DFT results

MoHf4N4 [No. 87], with the lattice vectors of Hf4ZrN4 by r2SCAN meta-GGA => mean density of states in a window of roughly ±0.2 eV centred on EF 0.260 states/eV per atom, arithmetic mean of the Voigt and Reuss shear moduli 126.4 GPa, VRH-averaged elastic modulus E 312.9 GPa, elastic constant C11 323.6 GPa, elastic constant C12 132.0 GPa, elastic constant C13 95.51 GPa
Sn4Ag5 [No. 139] by DFT (PBEsol) => mean density of states in a window of roughly ±0.2 eV centred on EF 0.346 states/eV per atom
Ti2HfInN4 [No. 10], sheared by +6.75% between the [001] and [010] axes by DFT (PBEsol) => mean density of states in a window of roughly ±0.2 eV centred on EF 0.463 states/eV per atom, energy relative to the unstrained structure 22.11 meV atom⁻¹, shear stress component 9.713 GPa
CrTa8 [No. 139] by rVV10 => mean density of states in a window of roughly ±0.2 eV centred on EF 1.281 states/eV per atom
TlCoRhTi [No. 216] by revTPSS => mean density of states in a window of roughly ±0.2 eV centred on EF 0.426 states/eV per atom, Fermi velocity averaged over the Fermi surface 3.764 10⁵ m/s, near-EF spin polarization 75.14 %, largest atomic spin magnetic moment 1.130 μ_B
1T-HfTe2, sheared by +2.25% between the [1-100] and [11-20] axes by vdW-DF3-opt2 => mean density of states in a window of roughly ±0.2 eV centred on EF 0.291 states/eV per atom, Fermi velocity averaged over the Fermi surface 4.698 10⁵ m/s, energy relative to the unstrained structure 1.272 meV atom⁻¹, shear stress component 0.700 GPa
Co2GeSi [No. 51] by DFT (PBEsol) => mean density of states in a window of roughly ±0.2 eV centred on EF 1.185 states/eV per atom, near-EF spin polarization -55.93 %, largest atomic spin magnetic moment 0.478 μ_B
AlNi6Te2 [No. 107], uniaxial [001] strain of +1.5% by r2SCAN meta-GGA => mean density of states in a window of roughly ±0.2 eV centred on EF 0.578 states/eV per atom, energy relative to the unstrained structure 0.628 meV atom⁻¹, uniaxial normal stress (compression negative) 1.016 GPa
Ni2Pt2CoFe [No. 187], at 6 gigapascals by r2SCAN meta-GGA => mean density of states in a window of roughly ±0.2 eV centred on EF 0.639 states/eV per atom, near-EF spin polarization -57.33 %, largest atomic spin magnetic moment 3.193 μ_B
V5Zr4 [No. 139], with the lattice vectors of Ta4V5 by r²SCAN+D3(BJ) (remark: doubtful: the cells may be in different spin or electronic states, so their differences needn't come from the stated change) => mean density of states in a window of roughly ±0.2 eV centred on EF 1.308 states/eV per atom
Zn8Sn [I4/mmm], on the lattice of Cu8Sn by r2SCAN meta-GGA => mean density of states in a window of roughly ±0.2 eV centred on EF 0.244 states/eV per atom
Cu8Li [No. 139] by DFT-LDA => mean density of states in a window of roughly ±0.2 eV centred on EF 0.303 states/eV per atom
Au4NbMg3 [No. 123], (001) plane strained biaxially by +2% by DFT (PBEsol) (remark: doubtful: the k-mesh, or the interpolation on it, may be too coarse) => mean density of states in a window of roughly ±0.2 eV centred on EF 0.414 states/eV per atom
Ti2V3Fe [R-3m] by TM => mean density of states in a window of roughly ±0.2 eV centred on EF 0.941 states/eV per atom
PdPtCo2Si2 [No. 115] by rSCAN => mean density of states in a window of roughly ±0.2 eV centred on EF 0.512 states/eV per atom
TlSb2 [No. 191] by r2SCAN meta-GGA => mean density of states in a window of roughly ±0.2 eV centred on EF 0.485 states/eV per atom
Co3Ba2Sb2O2 [No. 139] by rMS-RPBEl => mean density of states in a window of roughly ±0.2 eV centred on EF 0.476 states/eV per atom, near-EF spin polarization -6.85 %
Sr2IrPtGa4 [Amm2], +1.5% biaxial strain in the (001) plane, other dimensions held by r2SCAN meta-GGA => mean density of states in a window of roughly ±0.2 eV centred on EF 0.406 states/eV per atom, energy relative to the unstrained structure 5.162 meV atom⁻¹, average in-plane stress (tensile positive) 2.750 GPa
NiPd2WGe2 [No. 115], at 6 gigapascals by r2SCAN meta-GGA => mean density of states in a window of roughly ±0.2 eV centred on EF 0.952 states/eV per atom
InPd7 [No. 139] by WC => mean density of states in a window of roughly ±0.2 eV centred on EF 1.281 states/eV per atom
CrRhAs [P-62m], spins parallel by WC => mean density of states in a window of roughly ±0.2 eV centred on EF 0.944 states/eV per atom, near-EF spin polarization 28.62 %, largest atomic spin magnetic moment 3.181 μ_B [measured: CrRhAs (P-62m): ordered moment 2.21 μB (for Cr, 3.5 K, neutron powder diffraction)]
NiAg8 [I4/mmm], +4.5% shear strain between [001] and [100] by DFT (PBEsol) => mean density of states in a window of roughly ±0.2 eV centred on EF 0.336 states/eV per atom, energy relative to the unstrained structure 6.429 meV atom⁻¹, shear stress component 2.799 GPa
AlIn2NAs2 [No. 44] by DFT (PBEsol) => mean density of states in a window of roughly ±0.2 eV centred on EF 0.095 states/eV per atom, arithmetic mean of the Voigt and Reuss shear moduli 29.35 GPa, VRH-averaged elastic modulus E 78.48 GPa, isotropic Poisson ratio (VRH) 0.337, Vickers hardness HV from an empirical formula 4.432 GPa, polycrystalline longitudinal elastic wave velocity vl 4.648 km s⁻¹
Sn4AuPt2 [No. 166], (0001) plane strained biaxially by +3% by r²SCAN-L => mean density of states in a window of roughly ±0.2 eV centred on EF 0.353 states/eV per atom
Pt7Co2 [No. 162], with the lattice vectors of Rh2Pt7 by HISS => mean density of states in a window of roughly ±0.2 eV centred on EF 0.392 states/eV per atom, near-EF spin polarization -38.10 %, largest atomic spin magnetic moment 2.522 μ_B
Ti2Ta2Cr2C3 [C2/m] by optB88-vdW => mean density of states in a window of roughly ±0.2 eV centred on EF 0.438 states/eV per atom
FeTi2 [No. 139], (110) biaxial strain, ε∥ = +1.5%, ε⊥ = 0 by optB88-vdW => mean density of states in a window of roughly ±0.2 eV centred on EF 1.223 states/eV per atom, Fermi velocity averaged over the Fermi surface 2.392 10⁵ m/s
Pd2Rh2SbAs [No. 99], uniaxial [110] strain of +1% by r2SCAN meta-GGA => mean density of states in a window of roughly ±0.2 eV centred on EF 0.150 states/eV per atom, energy relative to the unstrained structure 0.868 meV atom⁻¹, uniaxial normal stress (compression negative) 1.636 GPa
Ni8MoV [No. 83], uniaxial [100] strain of -0.8% by HSE06 hybrid DFT => mean density of states in a window of roughly ±0.2 eV centred on EF 0.587 states/eV per atom, energy relative to the unstrained structure 0.409 meV atom⁻¹, uniaxial normal stress (compression negative) -1.308 GPa
Ba2Mg6In [P-3m1] by WC => mean density of states in a window of roughly ±0.2 eV centred on EF 0.620 states/eV per atom
TiIr2Ge [Fm-3m], on the lattice of FeIr2Ge by rSCAN => mean density of states in a window of roughly ±0.2 eV centred on EF 1.525 states/eV per atom, Fermi velocity averaged over the Fermi surface 2.035 10⁵ m/s
InCoS2 [P63/mmc] by MS2 => mean density of states in a window of roughly ±0.2 eV centred on EF 0.279 states/eV per atom